DFT results

1. LaThPSe3 (Pc): r²SCAN+rVV10 computed energy gap 0.00 eV
2. BaSiTeO6 (P312): HSEsol computed energy gap 5.54 eV
3. scandium thiophosphate (P-1): HSE computed energy gap 2.73 eV
4. barium metatantalate (Pbam): G0W0 with spin-orbit coupling computed energy gap 4.77 eV [measured: BaTa2O6 (orthorhombic): band gap = 4.1 eV]
5. NiZn11Ga2 (C2/m): r²SCAN computed energy gap 0.00 eV
6. Cs2CdRuTe4 (I-42m): HSE computed energy gap 0.77 eV
7. sodium borohydride (R3m): HSE computed energy gap 7.89 eV
8. rubidium hexafluorohafnate (Cmcm): r²SCAN computed energy gap 7.43 eV
9. orthorhombic MnCoSi: r²SCAN computed energy gap 0.00 eV
10. cubic lead(II) fluoride: HSE computed energy gap 5.73 eV [measured: band gap = 5.84 eV (298 K, reflectance)]
11. GdFe6Al6 (Immm): r²SCAN computed energy gap 0.00 eV
12. CaAl2Se4 (I-4): HSE computed energy gap 4.04 eV